Calculated properties

At the transition-state theory on HSE06-D3(BJ)//r²SCAN+rVV10 with a CCSD(T) cluster correction level, the etch step (*Si)2(*SiF)SiF + MeOH(g) → (*Si)2(*SiF)Si(OCH3) + HF(g) (MeOH replacing F) on Si(100)-(2×1):F with one F per dimer atom (simulation box with 1.18 nm² in-plane area) (remark: r2SCAN+rVV10 missed its lab check on barriers) shows a log10 of the elementary-step rate per free surface site in s⁻¹ from the gas at p = 1 Torr and T = 25 °C of -6.8, a log10 of the elementary-step rate per free surface site in s⁻¹ from the gas at p = 1 Torr and T = 250 °C of -3.2, a log10 of the elementary-step rate per free surface site in s⁻¹ from the gas at p = 1 Torr and T = 600 °C of -1.2, a log10 of the rate constant in s⁻¹ for passage from the adsorbed state through the TS at 25 °C of -3.1, a log10 of the rate constant in s⁻¹ for passage from the adsorbed state through the TS at 250 °C of 3.5 and a log10 of the rate constant in s⁻¹ for passage from the adsorbed state through the TS at 600 °C of 7.0.

According to rev-vdW-DF2, Ti(CH3CH(CH3)O)4(NH2) adsorbed on N/Ti-terminated TiN(100) has a length of the longest C-O bond within the adsorbed species of 1.43 Å and an internal Ti-N bond length of the adsorbate of 2.12 Å.

According to DFT-r2SCAN, Cu (#225) (fully relaxed (110)[001] shear deformation) has an energy increase ΔE relative to the unsheared crystal at 1.4% shear strain of 0.7 meV atom⁻¹, an energy increase ΔE relative to the unsheared crystal at 3.5% shear strain of 4.0 meV atom⁻¹, an energy increase ΔE relative to the unsheared crystal at 7% shear strain of 15.8 meV atom⁻¹, an energy increase ΔE relative to the unsheared crystal at 10.5% shear strain of 35.0 meV atom⁻¹, an energy increase ΔE relative to the unsheared crystal at 14% shear strain of 60.7 meV atom⁻¹ and an energy increase ΔE relative to the unsheared crystal at 17.5% shear strain of 91.7 meV atom⁻¹.

Experiment gives Ti2PbC (P63/mmc) a = 3.2 Å (powder). According to RPBE, Ti2PbC MAX phase has a length of lattice vector a of 3.2508 Å and a cell length c of 14.1702 Å.

At the DFT-r2SCAN level, a Ga atom (bonded to 4 O; 3.94 Å from the defect) at interstitial H (charge +1; as a hydroxyl; nearest metals Ga at 2.5 Å, Ga at 2.7 Å, In at 2.8 Å, Ga at 3.3 Å and Ga at 3.9 Å) in low-density a-InGaZnO4 (ρ = 4.75 g/cm³) (remark: not checked against measurements; a learned potential made the glass; includes a lasting rearrangement of the glass; without the cell's charged background, about 0.2 eV higher per unit of positive charge; with the core hole its sign may differ) shows an initial-state Ga 1s core-level shift (CLS) from the mean Ga binding energy in the defect-free film of -0.20 eV and an initial-state ΔBE(Ga 1s) vs. the same atom without the defect of -0.09 eV.

According to PBEsol on rescaled r²SCAN geometries, a freestanding [10-10]-oriented nanowire, 1.65 nm in diameter, of Os (#194) (72 atoms per period) (remark: not checked against measurements) has an energy ΔE above the bulk crystalline phase (T = 0 K) of 0.887 eV per atom and an excess energy per unit nominal surface area at 0 K of 4.19 J/m².

At the DFT-HSE06 level, AlN (wurtzite), Li content 16.7% and Ta content 16.7% of cation sites (no applied stress, one SQS realization with cell contents Al32Li8Ta8N48, uniformly poled (one domain)) (remark: the same calculation in r2SCAN+rVV10 missed its lab check; uncertain, as one strain is very soft; functionals disagree widely) shows a piezoelectric charge constant d33 of 36.7 pm/V.

According to HSE06 + a hydrogenic model with r²SCAN's band mass, a Li interstitial defect in zinc-blende InP (#216) (remark: a lower state may be missing; this method missed its lab check) has an E(+/0) - E_VBM of 1.42 eV and an E_CBM - E(+/0) of 0.00 eV.

According to ωB97M-V//r²SCAN+rVV10, the reaction Zr* + 4 F* + CH3OH(g) → Zr vacancy + ZrF3(OCH3)(g) + HF(g) at a top Zr atom (originally bonded to 6 F) on (100)-oriented β-ZrF4 surface (periodic surface cell, 1.54 nm² in area) (remark: r2SCAN+rVV10 missed its lab check on which materials etch) has an overall reaction energy per atom removed of 3.84 eV.

At the DD-PBE0 level, interstitial O in amorphous Ga-Zn oxide (Ga:Zn = 1:1) (at a site where it rests at charge 0 as a peroxide ion, with O bonded to Ga at 1.91 Å, Zn at 2.00 Å, and O bonded to Ga at 1.89 Å, Zn at 2.32 Å, Fermi level at the conduction band minimum, against ½O2) (remark: a learned potential made the glass; not checked against measurements, and a related check on crystals missed; one site in one model) shows a formation energy of the defect in the 0 charge state of 0.92 eV and a formation energy of the defect in the -2 charge state of -3.07 eV.

According to RPBE//rev-vdW-DF2, splitting of CHOH* into CH* + OH* on the mixed cobalt/silicon-terminated CoSi2(110) surface (remark: not checked against measurements) has a reaction energy for separately adsorbed reactants and products of -1.18 eV.

At the r²SCAN-D4//rev-vdW-DF2 level, the sublimation Zn2(C5H15N2Si)2(Et)2(s) → Zn2(C5H15N2Si)2(Et)2(g) (C5H15N2Si has SMILES CN(C)[N-][Si](C)(C)C) (molecular crystal, space group P-1, 1 formula unit per primitive cell, an ordered model of a disordered crystal) (remark: the same calculation in rev-vdW-DF2 missed its lab check on differences between like compounds) shows a static-lattice sublimation energy of 115.6 kJ mol⁻¹, a heat of sublimation at 298 K (approximated as static energy − 2RT) of 110.6 kJ mol⁻¹ and a D4 dispersion contribution to the static sublimation energy of 79.5 kJ mol⁻¹.

According to ωB97M-V//ωB97X-D3(BJ), the gas-phase ion-pair formation e⁻ + In(acac) → In⁺ + acac⁻ + e⁻ (acac: acetylacetonato) (remark: not checked against measurements) has a thermochemical threshold Eth(0 K) of 6.89 eV.

According to r²SCAN with HSE06 band edges, Ru incorporated on the B sublattice in BN (#216) (dopant-favourable growth limit, (Δμ_Ru, Δμ_B) = (0, -1.6) eV with respect to the elements) (remark: not converged with the cell's size; an unsure finite-size correction; not checked against measurements) has a formation energy at the VBM for charge state +2 of 5.92 eV.

According to r²SCAN+rVV10, NH3 on the fully Ge–H terminated Ge(110) surface (molecular adsorption, coverage 0.74 nm⁻²) has a closest nonbonded contact between adsorbate N and surface Ge of 3.42 Å and a largest-magnitude change in N-H bond length on adsorption (signed) of 0.001 Å.

According to DFT-r2SCAN, N incorporated on the S sublattice next to a S-site vacancy in 2H-MoS2 (#194) (2H polytype, at the measured lattice, charge +1, C3v symmetry, atom: the defect's N, with 3 Mo as neighbours) (remark: the structure may be metastable in r2SCAN) has a maximum eigenvalue of the atom's 3×3 on-site Hessian block (all other atoms frozen) of 23.8 eV/Å², a middle eigenvalue of the on-site force-constant matrix with all other atoms held fixed of 23.6 eV/Å² and a lowest eigenvalue of the single-atom Hessian (all other atoms frozen) of 8.63 eV/Å².

According to LAK on r²SCAN geometries, a Zn atom (bonded to 4 O; 3.81 Å from the defect) at an O vacancy holding one H (charge +1; as H on metal; the missing O was bonded to 1 In and 3 Zn; nearest metals Zn at 1.9 Å, In at 2.1 Å, Zn at 2.3 Å, Zn at 2.8 Å and Zn at 3.2 Å) in a-In-Zn-O (cation ratio In:Zn = 1:3) (remark: such values missed their lab check; a learned potential made the glass) has a ⁶⁷Zn NMR quadrupolar coupling parameter C_Q of 52.1 MHz.

According to r²SCAN on r²SCAN+rVV10 geometries, the reaction Si-O + H2O → Si-OH + H-O of one molecule with one Si-O bond in amorphous La2Si2O7 (at one 1.62 Å bond picked for a low product, with the attacked Si bonded to 4 O, and the leaving O to 1 Si and 2 La at angles of 100° and 145° to the bond) (remark: the same calculation in r2SCAN+rVV10 missed its lab check on reaction energies; a learned potential made the glass; other bonds change too; the search is unsure in glasses with a metal) has a reaction energy relative to the gas-phase molecule and the pristine glass (negative = exothermic) of -1.13 eV.

According to DFT-HSE06, Zr-vacancy-assisted migration of Zr-site Ta in m-ZrO2 (path: the lowest for long-range travel along one line, charge -3) (remark: a rival form or path lies close; not checked against measurements) has a lowest eigenvalue of the saddle-point elastic dipole tensor relative to the orientation-averaged ground state (positive for lattice expansion) of -12.4 eV, a middle eigenvalue of ΔP = P_saddle − ⟨P_ground state⟩, with ⟨ ⟩ the average over orientations (positive for lattice expansion) of 1.9 eV and a largest principal value of the saddle-point elastic dipole tensor relative to the orientationally averaged ground-state dipole tensor (positive for lattice expansion) of 11.4 eV.

According to rev-vdW-DF2//r²SCAN+rVV10, the reaction N-H* + HfCl4 → N-HfCl3* + HCl at a full inhibitor layer of butanoic acid (bound by nPrCOOH + NH2* → C4H7O2* + NH3; 4.3 per nm²) on amorphous Si3N4 with 4.3 NH2 and 4.3 NH per 100 Å² of surface (1.16 nm² of surface per supercell) (remark: not checked against measurements; from a constrained structure, not a true saddle; its edge-sharing tetrahedra may be unusually reactive; one patch of a glass that a learned potential made; the slab has a lower form; the true top may be higher) has an ETS relative to the separated reactants of 0.50 eV, a barrier height measured from the adsorbed state of 1.38 eV and a transition-state destabilization by the inhibitor (positive if raised), inhibited minus uninhibited surface at their respective best sites of 1.57 eV.

According to r²SCAN+rVV10, one Li atom on a perfect, vacancy-free 1T-HfSe2 ML sheet (freestanding) (initial adsorption site, periodic layer of 48 atoms per supercell) (remark: the spin state depends on the k-mesh) has an E_HOMO − E_vac (atom side) of -4.63 eV and an E_LUMO − E_vac (atom side) of -4.56 eV.

At the r²SCAN on r²SCAN+rVV10 geometries level, a proton bound to O at the 180° domain wall on (110) in polar orthorhombic (Pca21) Hf0.5Zr0.5O2 (with the tetragonal pattern reversed and the polar layers in register, cations ordered in planes that alternate along c, charge +1, defect at (0.25, 0.25, 0.25) of the non-polar parent's cell, 4-fold O site, one defect per 74 Å² of wall, wall moving with oxygen crossing the cation plane) (remark: not checked against measurements; depends on the cell's width) shows an intrinsic domain-wall motion barrier (no defect) for the same wall area of 0.262 eV.

According to HSE06-D3(BJ)//r²SCAN+rVV10 with a ωB97M-V cluster correction, the etch step (*O)3Si(OH) + H2O(g) + NH3(g) → (*O)2Si(OH)2 + *OH + NH3(g) (H2O breaking the Si-O back bond, with NH3 as the proton's relay) on α-cristobalite SiO2(101) with 4.9 single silanols per nm² (1.63 nm² cell) (remark: not checked against measurements) has a coadsorption energy E_coads of both reactant molecules (negative = bound) of -1.23 eV, an energy of reaction for infinitely separated reactants and products of 0.24 eV and a reaction energy ΔEr (free reactants to adsorbed products, desorption excluded) of -0.33 eV.

At the r²SCAN + Boltzmann transport with a constant relaxation time level, NiSi2P3 (Imm2) (r2SCAN structure, axes a < c < b) (remark: this method missed its lab check on Hall coefficients for a constant mean free path; so anisotropic that a polycrystal's value can lie far from the mean) shows an initial slope dρ_H/dB of the ordinary Hall resistivity for B ∥ a at 295 K (negative if electron-like) of 35.4 ×10⁻¹⁰ m³/C, an ordinary Hall coefficient for B ∥ b and ωcτ ≪ 1 at 295 K (RH < 0 for electrons) of 5.04 ×10⁻¹⁰ m³/C, a low-field ordinary Hall coefficient RH at 295 K for B ∥ c of 5.77 ×10⁻¹⁰ m³/C and a low-field ordinary Hall constant at 295 K, averaged over field directions (positive if hole-like) of 15.4 ×10⁻¹⁰ m³/C.

At the rev-vdW-DF2//r²SCAN+rVV10 level, H2O adsorbed on 4H-SiC(0001), with one H on each top Si atom (coverage 1.02 per nm², intact) (remark: not checked against measurements) shows an E_slab+ads − E_slab − E_ads,free of -0.09 eV.

At the r²SCAN+rVV10 level, the reaction [C4H7O]* + HfCl4 → Cl* + [C4H7O]HfCl3* at a full inhibitor layer of butanal (bound by butanal → C4H7O* + ½ H2; 5.9 per nm²) on bare molybdenum(110) (1.54 nm² of surface per supercell) (remark: an unconfirmed saddle) shows an interatomic distance between the reacting hafnium and oxygen atoms at the transition state of 2.82 Å, an interatomic distance between the reacting hafnium and chlorine atoms at the transition state of 2.38 Å and an interatomic distance between the reacting chlorine and molybdenum atoms at the transition state of 3.47 Å.

At the PBE0-D3(BJ)//ωB97X-D3(BJ) level, gas-phase negative ion formation via e⁻ + SiH2Cl2 → SiH2Cl⁻ + Cl (remark: not checked against measurements) shows a thermochemical threshold Eth(0 K) of 2.86 eV.

According to PW6B95-D3(BJ)//ωB97X-D3(BJ), the gas-phase reaction Hf(CH3O)3Cp + cyclo[NHSiH2NHSiH2] → Hf(cyclo[NSiH2NHSiH2])(CH3O)2Cp + CH3OH (second reactant: a molecular model of a silazane ring of two Si; surface modeled: silicon nitride) (remark: not checked against measurements; a structure keeps a stray imaginary mode) has an enthalpy barrier at 298 K with respect to the free reactants on the singlet potential energy surface of 36.1 kJ mol⁻¹.

According to DD-PBE0 on HSE06 geometries, Cu incorporated on the Hf sublattice in monoclinic HfO2 (#14) (charge -2, spin 1/2, about C1 symmetry, nucleus: O with 1 Cu at 1.96 Å and 3 Hf at 2.12 to 2.23 Å, 1.96 Å from the atom with the most spin) has an a_iso(¹⁷O) of -33.1 MHz, a ¹⁷O anisotropic HFCC A_aniso (A∥ = A_iso + 2A_aniso) of -8.71 MHz, a ¹⁷O NQCC of -1.32 MHz and a Voronoi spin population of the atom of 0.046 electrons.

At the r²SCAN+rVV10 level, a T-phase (P42/nmc) HfO2 (101) film with 6 layers of metal ions and vacuum on both sides (indexed on a 3.6 × 3.6 × 5.2 Å cell, bare, doped with 1 Y for Hf and 1 interstitial H per 45 Å² cell, dopants in the outermost cation layer) (remark: this method missed its lab check; the doped film is only metastable; the doped film is only metastable with the dopants in the middle) shows an Y seg. energy vs. mid-slab position (favourable when negative) of -2.389 eV per Y.

At the TASK level, hcp Pb (remark: not checked against measurements; the lattice has imaginary phonons at 295 K in one or more functionals) shows a Fermi surface area (both spin channels included) of 35.2 Å⁻², a Fermi velocity averaged over the Fermi surface of 14.5 ×10⁵ m/s and a density of states at the Fermi level of 0.493 states/(eV atom).

According to DFT-r2SCAN, a Ga atom (bonded to 5 O at 1.82 to 2.23 Å) in a-InGaZnO (In:Ga:Zn = 2:2:1) (defect-free, melt-quenched sample 7) (remark: such values missed their lab check; a learned potential made the glass) has a nuclear quadrupole coupling constant C_Q of ⁷¹Ga of -28.0 MHz and a quadrupole asymmetry parameter η of 0.23.